1. PbTiMoO₆ in P3: a Pourbaix diagram (r2SCAN, with tabulated energies of ions and oxides) maximum fraction of atoms other than O and H dissolved or released as gas at pH 5 to 9 and 0.6 to 1 V 11 %, V(O-containing solid products)/V(parent) at the parent's least stable point for pH = 5 to 9 and E = 0.6 to 1 V 0.8, max. ΔG_pbx (pH 5 to 9, 0.6 to 1 V) 0.06 eV per atom
2. PbBiO2I in Cmcm: a Pourbaix diagram (r2SCAN, with tabulated energies of ions and oxides) maximum fraction of atoms other than O and H dissolved or released as gas at pH 5 to 9 and 0.6 to 1 V 56 %, V(O-containing solid products)/V(parent) at the parent's least stable point for pH = 5 to 9 and E = 0.6 to 1 V 0.5, max. ΔG_pbx (pH 5 to 9, 0.6 to 1 V) 0.03 eV per atom, log10 of maximum solubility in mol/kg over pH 5 to 9 and 0.6 to 1 V -4.4
3. Pb₃TeO₄I₂ in Amm2: a Pourbaix diagram (r2SCAN, with tabulated energies of ions and oxides) maximum fraction of atoms other than O and H dissolved or released as gas at pH 5 to 9 and 0.6 to 1 V 100 %, V(O-containing solid products)/V(parent) at the parent's least stable point for pH = 5 to 9 and E = 0.6 to 1 V 0.4, max. ΔG_pbx (pH 5 to 9, 0.6 to 1 V) 0.10 eV per atom